Compound	Symmetry	System	Functional	Remark	Result	experiment
NbS2	-	neutral Nb vacancy in a sheet, 36-atom cell	DFT-r2SCAN	-	WF 6.25 eV	-
Ni₅Co₃Ge₅Si₃	Pm, No. 6	-	PW91	-	theoretical energy band gap 0.00 eV	-
Sb₄Se₃S₃	-	two-dimensional crystal	DFT-PBEsol	-	formation energy from the elements -0.23 eV per atom	-
AlYO₃	R3̄c, No. 167	-	SevenNet-l3i5+D3(BJ) (machine-learned potential)	-	atomic volume 10.2 Å³/atom	AlYO3 (P63/mmc): volume = 12.34 Å³/atom (diffraction)
LaY7O8H8	P4mm	-	PBE0@PBE	-	theoretical energy band gap 3.94 eV	-
Ga₂CS	R3m, No. 160	-	DFT-PBE	-	atomic volume 16.9 Å³/atom	-
MgSiO₃(100)	C2/m, No. 12	12.6 Å film	HSE06@PBE	-	theoretical Eg^dir 6.463 eV	bulk MgSiO3 (enstatite, Pbca): band gap = 8.8 eV (300 K, normal-incidence specular reflectance)
Cd₂I₃Cl	R3̄m, No. 166	-	optB86b-vdW	doubtful: it includes the strain energy of another functional's geometry	formation energy from the elements -0.97 eV per atom	-
Al₃Ag₂Co₂	Cm, No. 8	-	EAM (force field)	doubtful: it relaxed to a cell whose proportions differ from the given one's by over 8%; without LO-TO splitting	highest-frequency Γ mode without LO–TO splitting 296 cm-1	-
Bi₃W₆Hf₆Sb	R3, No. 146	-	DFT-PBE	-	crystal density 15.46 g/cc; average distance from each atom to its closest neighbor 2.760 Å; a 7.587 Å; lattice constant c 18.90 Å; Sb–neighbour distance averaged over the 12 closest atoms 2.971 Å; Bi–neighbour distance averaged over the 12 closest atoms 3.034 Å	-
Cu₃InO₂	R3̄m, No. 166	Cl substitutional on O (Cl_O), 1 in 8	DFT-PBEsol	-	mean dopant-site bond length (CN = 3) 2.689 Å; relative change in mean atomic volume 1.155 %	-
BaCO₃(001)	Pnma, No. 62	4.4 Å film	PBE+D3	doubtful: it includes the strain energy of another functional's geometry	surface energy per unit area 0.61 J m-2	-